{"formula": "zinc blende cadmium sulfide", "case": "-2% equibiaxial strain in (001)", "xc": "Stillinger-Weber (force field)", "ΔE vs. the undeformed cell [meV per atom]": 7.721, "avg. in-plane stress (+ = tension) [GPa]": -2.558}
{"formula": "rock salt indium nitride", "sg": "Fm-3m", "case": "-2.25% equibiaxial strain in (001)", "xc": "PBEsol", "remark": "without LO-TO splitting", "highest Γ-point phonon frequency [cm-1]": 358, "measured": "InN (F-43m): highest zone-centre phonon 457 cm⁻¹ (film, Raman scattering)"}
{"formula": "Al3As2Sb", "sg": "Cm", "xc": "SevenNet-0 (machine-learned potential)", "arithmetic mean of the Voigt and Reuss shear moduli [GPa]": 25.29, "E_Hill [GPa]": 66.58, "polycrystalline Poisson's ratio ν (Hill average)": 0.316, "estimated Vickers hardness (empirical correlation) [GPa]": 3.819, "speed of sound (longitudinal, polycrystalline) [km s⁻¹]": 4.954, "isotropic aggregate VS [km s⁻¹]": 2.569}
{"formula": "CoMoZrSi2", "sg": "I-4m2", "case": "-0.5% equibiaxial strain in (001)", "xc": "PBEsol", "density of states N(E) averaged over approximately EF ± 0.2 eV [states/eV per atom]": 0.934, "spin polarization near the Fermi level [%]": -29.25, "largest single-site spin moment (m_max) [μB]": 0.767, "ΔE vs. the undeformed cell [meV per atom]": 0.467, "avg. in-plane stress (+ = tension) [GPa]": -1.062}
{"formula": "fcc vanadium dihydride", "xc": "PBEsol", "avg. Fermi velocity vF [10⁵ m/s]": 3.555, "arithmetic mean of the Voigt and Reuss shear moduli [GPa]": 97.95, "E_Hill [GPa]": 250.9, "C11 [GPa]": 312.1, "C12 [GPa]": 130.0, "C44 [GPa]": 102.9}
{"formula": "ordered Cd0.5Hg0.5S0.5Te0.5", "sg": "R3m", "case": "at p = 0.5 GPa", "xc": "r2SCAN", "remark": "without LO-TO splitting", "highest Γ-point phonon frequency [cm-1]": 258}
{"formula": "Ti2CN", "sg": "R-3m", "xc": "LAK", "remark": "doubtful: it includes the strain energy of another functional's geometry", "relative energy E_rel (reference: P-3m1 ordering) [meV per atom]": -24.08}
{"formula": "LiNbO3-type magnesium metastannate", "case": "at p = 5 GPa", "xc": "HSE06", "theoretical smallest valence-to-conduction band gap at the same k-point [eV]": 4.500}